{"formula": "GaAl2P3", "sg": "P3m1", "case": "(11-20) surface, 7.7 Å film", "xc": "HSE06@PBE", "calculated band gap [eV]": 2.04}
{"formula": "IOY", "sg": "P4/nmm", "xc": "r2SCAN+rVV10", "calculated band gap [eV]": 3.86}
{"formula": "fcc Cu(111) surface", "case": "12.4 Å thick film", "xc": "PW91", "calculated band gap [eV]": 0.00, "observed": "bulk Cu (Fm-3m): band gap 0 eV (a metal, no gap)"}
{"formula": "antifluorite Mg2Ge", "sg": "Fm-3m", "xc": "HSEsol", "calculated band gap [eV]": 0.49, "observed": "band gap 0.55 eV (polycrystal, thermal gap, extrapolated to 0 K)"}